Computed values

In experiments on unstrained Cu2GeS3 (Cc), the band gap is 1.59 eV (exciton photoluminescence). HISS gives monoclinic Cu2GeS3 (uniaxially strained by -0.8% along [001]) a calculated smallest direct gap of 2.060 eV, an energy relative to the unstrained cell of 0.377 meV/atom and a uniaxial stress, positive in tension of -0.798 GPa.
MGGAC gives Ag2AuGaF6 (silver gold gallium fluoride) in C2/m a calculated smallest direct gap of 1.803 eV.